DFT results

Q: What does r2SCAN give for ordered W0.25Mo0.75S2 in P-6m2, hexagonal?
A: The CBM effective mass is 0.58 m_e.

Task: estimate the PBE result for MgCdZnO3 in P3m1, trigonal (+0.75% [1-100] uniaxial strain).
Answer: mean lateral strain ε_lat -0.226 %

Q: What does PBEsol give for SrTiO3 in Pm-3m, cubic (using the SrSnO3 cell parameters)?
A: The CBM effective mass is 0.61 m_e.
In experiments on SrTiO3 (Pm-3m), the electron mass is 1.8 mₑ (roughly, a density-of-states mass, at light doping, below 9 K, from the electronic specific heat, on Nb-doped single crystals).

Q: What does PBE give for FeCoPdNi in Pmm2, orthorhombic?
A: The N(E) within ~0.4 eV of E_F is 0.825 states/eV per atom, the spin polarisation of the electronic states near the Fermi level is -60.28 % and the largest atomic spin magnetic moment is 3.079 μB.

Q: What does PBE give for a two-dimensional structure of ZrSnSe4 (using the VSnSe4 cell parameters)?
A: The electron work function is 5.6 eV.

Q: What does PBE give for SrNaIn2 in Fm-3m, cubic (-1.6% [110] uniaxial strain)?
A: The N(E) within ~0.2 eV of E_F is 0.528 states/eV per atom, the average v_F is 7.787 10⁵ m/s, the strain energy is 0.458 meV/atom and the uniaxial stress (+ tensile, − compressive) is -0.340 GPa.

Task: estimate the PET-MAD-S 1.6 (machine-learned potential) result for ordered AlP0.25Sb0.75 in P-4m2, tetragonal.
Answer: V/N 27 Å^3/atom

Q: What does PET-OMAD-S (machine-learned potential) give for AlH3 in R-3c (-1% uniaxial strain along [0001])?
A: The strain energy is 0.132 meV/atom and the uniaxial stress (+ tensile, − compressive) is -0.650 GPa.

Q: What does PBEsol give for Ta4MoC5 in R-3m, rhombohedral (biaxially strained by -0.75% in the (10-10) plane)?
A: The V/N is 11 Å^3/atom.

Task: estimate the PBE result for SrPbHf2O6 in Pmm2 (remark: doubtful).
Answer: V/N 15 Å^3/atom

Q: What does PBEsol give for CoMgAl4O8 in F-43m, cubic?
A: The magnetic moment per atom is 0.2 μB/atom.

Q: What does PBEsol give for B27 TiSi (biaxially strained by +3% in the (001) plane)?
A: The a-axis length is 6.648 Å, the b is 3.730 Å, the c is 4.890 Å, the crystal density is 4.160 g/cm3, the mean nearest-neighbor separation is 2.488 Å and the smallest first-neighbour distance of silicon is 2.429 Å.
In experiments on TiSi (Pnma), a = 6.55, b = 3.64, c = 4.99 Å (published cell of synthetic TiSi, on the paper's own axes). In experiments on unstrained TiSi (FeB type, Pnma), the density is 4.34 g/cm³.

Task: estimate the PBE result for MnFeNi2 in Pmmm, orthorhombic (-2.4% [001] uniaxial strain).
Answer: V/N 12 Å^3/atom

Q: What does PET-MAD-S 1.6 (machine-learned potential) give for IrCoNi2Si4 in Pm (+1.2% biaxial strain in the (001) plane)?
A: The V/N is 13 Å^3/atom.

Task: estimate the PBE+D3(BJ) result for Sb4Al2P3As3 in P3m1, trigonal (pressure: 4 GPa).
Answer: a-axis length 3.767 Å, c 24.14 Å, crystal density 4.806 g/cm3, mean nearest-neighbor separation 2.496 Å, smallest first-neighbour distance of antimony 2.587 Å and first-shell Sb bond distance (max.) 2.674 Å

Task: estimate the HSE06@PBE result for famatinite-type Ga0.75Al0.25As (biaxially strained by +1% in the (100) plane).
Answer: computed direct gap E_g,dir 1.425 eV
When Ga0.75Al0.25As (alloy, F-43m) is measured, the band gap is 1.81 eV (film, 300 K, direct, reflectivity).

Task: estimate the MACE-MPA-0+D3(BJ) (machine-learned potential) result for CdZnSnO4 in Pmma, orthorhombic (remark: without LO-TO splitting).
Answer: ω_max(Γ) 652 1/cm

Q: What does PBEsol+D3 give for ordered Cd0.5Zn0.5S in R3m, rhombohedral?
A: The elastic stiffness constant C33 is 131.4 GPa, the elastic stiffness constant C44 is 20.91 GPa, the Poisson's ratio (Voigt–Reuss–Hill average) is 0.362, the polycrystalline P-wave velocity is 4.829 km s⁻¹, the S-wave velocity of the polycrystalline material is 2.243 km s⁻¹ and the θ_D from the mean sound velocity is 270.1 K.

Q: What does LDA give for SiGe2P4 in P21/m, monoclinic?
A: The V/N is 22 Å^3/atom.

Q: What does PBE+U give for Eu6Co6P17 in I-43m, cubic?
A: The magnetic moment per atom is 1.4 μB/atom.

Q: What does PBE give for YAuO3 in R32?
A: The N(E) within ~0.2 eV of E_F is 0.825 states/eV per atom.

Q: What does PBEsol give for Cu2AlGaO4 in P-3m1, trigonal?
A: The lowest q = 0 optical phonon frequency ν_opt (minus sign if imaginary) is 60.97 1/cm, the average high-frequency dielectric constant is 5.787, the zero-frequency electronic refractive index (directional average) is 2.406 and the n_e − n_o is -0.319.

Task: estimate the rSCAN result for YSc2In2N5 in R3m.
Answer: harmonic mean of the directional hole effective masses 0.439 m_e

Q: What does WC give for CdZnSe2 in P3m1 (+1% biaxial strain in the (0001) plane, other dimensions held)?
A: The strain energy is 2.051 meV/atom and the mean in-plane normal stress in the tension-positive convention is 1.244 GPa.

Task: estimate the PBE result for InGaScAlO6 in R3, rhombohedral (-3% [0001] uniaxial strain).
Answer: V/N 11 Å^3/atom

Task: estimate the optB88-vdW+U result for MgZnSi2O6 in R3, rhombohedral.
Answer: CBM effective mass 0.40 m_e

Q: What does SevenNet-l3i5 (machine-learned potential) give for Cu3In2AlO6 in P-3m1, trigonal?
A: The lowest q = 0 optical phonon frequency ν_opt (minus sign if imaginary) is 34.08 1/cm.

Q: What does PBEsol give for TiMo3Co8 in P-4m2?
A: The magnetic moment per atom is 0.3 μB/atom.

Q: What does PBEsol give for Li2Ca2AsSb in P4mm?
A: The V/N is 29 Å^3/atom.

Q: What does PBEsol give for GaAl2Sb3 in P3m1, trigonal (biaxially strained by +1.6% in the (10-10) plane) (remark: without LO-TO splitting)?
A: The ω_max(Γ) is 313 1/cm.

Task: estimate the PBE result for C in Fd-3m (+1.5% biaxial strain in the (111) plane, other dimensions held).
Answer: strain energy 9.346 meV/atom and mean in-plane normal stress in the tension-positive convention 17.34 GPa

Task: estimate the PBEsol result for TiMoN2 in P-3m1, trigonal.
Answer: magnetic moment per atom 0.1 μB/atom